Calculated properties

We ran DFT (r2SCAN) on BaCdPF (No. 129) and found that its calculated direct band gap is 1.439 eV.
We ran GW (G0W0 from PBE) on WMoS2Te2 (P3m1) and found that its calculated direct band gap is 1.696 eV.
We ran HSE03 on Li₃TaSe₂Te₂ (No. 35) and found that its calculated direct band gap is 2.908 eV.
We ran HSE06@PBE on Y₂InGaO₆ (No. 187) (under uniaxial strain of -2% in the [11̄00] direction) and found that its calculated direct band gap is 4.194 eV.
We ran mBJ on Zn4GeSi3N8 (P-4) and found that its calculated direct band gap is 3.990 eV.
We ran PBE0@PBE on demicheleite-(Br) (BiSBr) and found that its calculated direct band gap is 3.418 eV. Experiment gives BiSBr (Pnma) a smallest direct gap of 2.03 eV (film, photothermal deflection spectroscopy).
We ran GW (G0W0 from PBEsol) on TiGeO4 (Cmmm) (at 5 GPa) and found that its calculated direct band gap is 3.033 eV.
We ran DFT-LDA on Ga3AlAs4 (P3m1) (+1.2% uniaxial strain along [0001]) and found that its calculated direct band gap is 0.581 eV. When Ga0.75Al0.25As (alloy, F-43m) is measured, the band gap is 1.81 eV (film, 300 K, direct, reflectivity).